Calculated properties

| crystal | symmetry | method | result | expt. |
|---|---|---|---|---|
| ZnMnTi(PO4)3 | Cc, #9 | r2SCAN+U | EFG Vzz (Zn) 3.01 ×10²¹ V/m²; EFG asymmetry parameter η at the Zn site 0.99; magnitude of e²qQ/h at the Zn site 8.88 MHz; highest NQR transition frequency for Zn 2.36 MHz; EFG Vzz (Mn) -7.69 ×10²¹ V/m²; EFG asymmetry parameter η at the Mn site 0.35 | - |
| calcium manganese boride (CaMn2B6) | Immm, #71 | r²SCAN | V/N 9.2 Å3/atom | - |
| cadmium indium sulfide (Cd3In2S6) | R3, #146 | r2SCAN+rVV10 | shortest Cd–S bond length 2.45 Å; shortest In–S bond length 2.48 Å | - |
| C20H18N4 | P-1, #2 | r2SCAN+rVV10 | V/N 9.2 Å3/atom | volume 9.66 Å³/atom (110 K, diffraction) |
| K2Be2Si6O15 | Cmc2_1, #36 | r2SCAN shifted to the HSE06 gap | long-wavelength index of refraction 1.52; high-frequency dielectric constant 2.30; n at 589 nm 1.52; Δn (long-wavelength limit) 0.002; Δn at 589 nm 0.003; Abbe value 86 | - |
| Sn5Te4Se | I4/mmm | r2SCAN+rVV10 | stiffness matrix element C11 87.6 GPa; stiffness matrix element C12 51.4 GPa; stiffness matrix element C13 3.5 GPa; stiffness matrix element C33 135 GPa; stiffness matrix element C44 17.2 GPa; stiffness matrix element C66 67.0 GPa | - |
| cesium magnesium uranium fluoride (CsMgUF6) | Imma, #74 | r2SCAN+U | energy above the ground-state hull 57 meV atom⁻¹; density 5.45 g/cm³ | - |
| C24H22Br6N4O2Pt | P-1, #2 | r2SCAN+rVV10 | average Bader volume of N 14.2 Å^3; average Bader volume of H 4.9 Å^3; average Bader volume of Pt 16.1 Å^3; average Bader volume of C 10.0 Å^3; average Bader volume of O 19.2 Å^3; average Bader volume of Br 35.8 Å^3 | - |
| Ni2FeTe2 | P21/m | r²SCAN | magnitude of the Ni spin magnetic moment with spin-orbit coupling 0.27 μB; magnitude of the Fe spin magnetic moment with spin-orbit coupling 2.94 μB; net μ_spin (SOC) 2.94 μB per formula unit | - |
| Sc-Fe-Sn compound Sc2FeSn6 | Cmmm, #65 | r²SCAN | Sc 3d partial density of states at the Fermi level per eV per Sc atom 0.57; Fe 3d partial density of states at the Fermi level per eV per Fe atom 0.41; Sn 5s partial density of states at the Fermi level per eV per Sn atom 0.030; Sn 5p partial density of states at the Fermi level per eV per Sn atom 0.22 | - |
| nickel rhodium germanide (NiRh3Ge4) | Pm, #6 | r²SCAN | interband ε2 at 3 eV 17; interband ε2 at 5 eV 12 | - |
| SrMoN3 | P1 | r²SCAN | average electron effective mass 1.20 m_0 | - |
| rubidium sodium gold arsenide (RbNa2Au3As2) | R-3m, #166 | r2SCAN+rVV10 | computed direct-gap volume deformation potential aV 4.83 eV; incompressibility K 36.2 GPa | - |
| uranium tin telluride (USnTe) | P4/nmm, #129 | r2SCAN+rVV10 | σ_abs/V for a small spherical nanoparticle in water at λ = 400–700 nm 15 μm²/μm³; σ_abs/V for a small spherical nanoparticle in water at λ = 700–1350 nm 7.0 μm²/μm³ | - |
| V-Pd-Pt compound VPd2Pt8 | C2/m, #12 | r²SCAN | average Bader volume of V 8.7 Å^3; average Bader volume of Pd 14.0 Å^3; average Bader volume of Pt 16.0 Å^3 | - |
| zirconium germanide (ZrGe3) | Cmcm, #63 | r²SCAN | average Bader volume of Zr 14.6 Å^3; average Bader volume of Ge 19.6 Å^3 | - |
| TiNb4Mn5 | P4/mmm | r²SCAN | shear modulus of elasticity 102 GPa; elastic modulus (E) 265 GPa; transverse contraction ratio 0.30; density 8.25 g/cm³; incompressibility K 223 GPa; universal anisotropy index A^U 0.87 | - |
| Ba2CeGeO6 | Fm-3m, #225 | r2SCAN shifted to the HSE06 gap | long-wavelength index of refraction 2.05; high-frequency dielectric constant 4.22; n at 589 nm 2.11; Abbe value 27; direct optical absorption onset E_onset at 1 μm⁻¹ 4.14 eV; computed absorption threshold measured from the band-gap energy 0.29 eV | - |
| half-Heusler ErAuSn | F-43m | r²SCAN | Pugh ratio (K/G) 1.92; longitudinal speed of sound 3.81 km s⁻¹; sound velocity vT (shear mode) 2.11 km s⁻¹; vm 2.35 km s⁻¹; characteristic Debye temperature Θ 242 K; κph,min 0.53 W/mK | - |
| Rb(H2SeO3)(HSeO3) | P2_12_12_1, #19 | r²SCAN | shortest H–O bond length 1.01 Å; shortest Se–O bond length 1.65 Å; shortest Rb–O bond length 2.90 Å | - |
| CsSnSbF6 | P3, #143 | r²SCAN | E_form -2.62 eV/atom | - |
| barium platinum telluride (BaPtTe) | P6_3/mmc, #194 | r2SCAN+rVV10 | shortest Pt–Te bond length 2.68 Å; shortest Ba–Pt bond length 3.53 Å | - |
| K-Ag-Au compound K2Ag2Au | Immm, #71 | r²SCAN | lightness (L*) 76; CIELAB red-green coordinate a* 0.00; b* -2; CIELAB chroma C* 2 | - |
| Fr2NaAsO4 | P2_1/m, #11 | r2SCAN + spin-orbit coupling | magnitude of the valence-band spin splitting 0.00 meV; linear-in-k valence-band spin-splitting parameter 0.00 eV Å; spin-orbit-induced spin splitting in the conduction band 0.00 meV; spin-splitting parameter α of the conduction band 0.00 eV Å | - |